DFT results

crystal  space group  case  theory  remark  result  measured
monoclinic SbTe5  P2/m  -  hybrid DFT (HSE06)  -  formation enthalpy 0.03 eV per atom  -
trigonal Co2Al2Ge  P-3m1  -  HSE12  -  wavenumber of the lowest-lying optical phonon at the Brillouin zone centre (negative if imaginary) 168.2 cm-1  -
rhombohedral ScGeSbTe4  R3m  +1.5% biaxial strain in the (0001) plane  r2SCAN+rVV10  doubtful: the gap is so narrow that the bands may be crossed or inverted  computed minimum direct band gap 0.234 eV  -
CsKBr2  Fm-3m  on the lattice of RbKBr2  DFT (r2SCAN)  -  average nearest-neighbor distance ⟨d_NN⟩ 3.514 angstrom; average Cs-site bond length (8 nearest neighbors) 3.514 angstrom  -
ZrNbAl4  F-43m  -  MACE-MPA-0 (machine-learned potential)  -  wavenumber of the lowest-lying optical phonon at the Brillouin zone centre (negative if imaginary) 103.2 cm-1  -
trigonal SnTe2 (tin ditelluride)  P-3m1  -  DFT (LDA)  -  wavenumber of the lowest-lying optical phonon at the Brillouin zone centre (negative if imaginary) 109.0 cm-1  -
Mg2CdZnTe4  Amm2  -  r2SCAN+D3(BJ)  -  electron effective mass 0.17 m_0  -
BaCa4Te5  C2/m  -1.5% biaxial strain in the (001) plane  DFT (PBEsol)  -  wavenumber of the lowest-lying optical phonon at the Brillouin zone centre (negative if imaginary) 54.76 cm-1; average high-frequency dielectric constant 6.920; long-wavelength refractive index n_∞ averaged over polarisation directions 2.631  -
orthorhombic ordered In0.5Ga0.5N  Pmn2_1  -  hybrid DFT (HSE06)  -  computed minimum direct band gap 1.539 eV  In0.5Ga0.5N (alloy, wurtzite, P63mc): band gap = 1.75 eV (film, 295 K, optical absorption)
orthorhombic K4SiGeP4  I222  +2% uniaxial strain along [001]  DFT (r2SCAN)  -  distance from germanium to the furthest atom in its first coordination sphere 2.349 angstrom; average transverse strain -0.408 %  -
tetragonal TiNbCo6  P4/mmm  -  SevenNet-0 (machine-learned potential)  -  bulk modulus 194 GPa  -
Hf3TiC2N2  Pmm2  -  hybrid DFT (HSE06)  -  density of states within about 0.2 eV of the Fermi energy 0.181 states/eV per atom  -
LaPtAsF  P4/nmm  -  PET-MAD-S 1.6 (machine-learned potential)  doubtful: it relaxed to a cell whose proportions differ from the given one's by over 8%  wavenumber of the lowest-lying optical phonon at the Brillouin zone centre (negative if imaginary) -38.34 cm-1  -
Ag6AsPS8  Pm  -2.4% uniaxial strain along [100], other dimensions held  DFT (r2SCAN)  -  wavenumber of the lowest-lying optical phonon at the Brillouin zone centre (negative if imaginary) 21.83 cm-1  -
monoclinic Li3ClIBr  Cc  -  DFT (LDA)  -  electron effective mass 0.40 m_0  -
trigonal BeCd2S3  P-3m1  -  DFT (PBEsol)  without LO-TO splitting  maximum zone-center phonon frequency (no LO-TO splitting) 393 cm-1  -
rhombohedral MnHfBr6  R-3  -  DFT (r2SCAN)  -  max. Γ phonon freq. (computed cell) 223.9 cm-1; largest on-site spin moment 4.601 μB  -
monoclinic NaLi3Sr2Se4  Cm  -  DFT (r2SCAN)  -  formation enthalpy -1.75 eV per atom  -
rhombohedral HgCd4STe4  R3m  -  MACE-MPA-0 (machine-learned potential)  -  wavenumber of the lowest-lying optical phonon at the Brillouin zone centre (negative if imaginary) 18.76 cm-1  -
Ti2CuC  P63/mmc  -  MS-B86bl  -  density of states within about 0.2 eV of the Fermi energy 0.907 states/eV per atom  -
cubic YRhTe  F-43m  -  SCAN+rVV10  -  electron effective mass 0.09 m_0  -
hexagonal ZnTa3B8  P6/mmm  -  HISS+SOC  -  atomic volume 9.1 Å3/atom  -
rhombohedral ZrSn2Se6  R-3  -  optB88-vdW  -  density of states within about 0.2 eV of the Fermi energy 0.160 states/eV per atom  -
SrLaRu  Cmcm  -  DFT (PBEsol)  without LO-TO splitting  maximum zone-center phonon frequency (no LO-TO splitting) 133 cm-1  -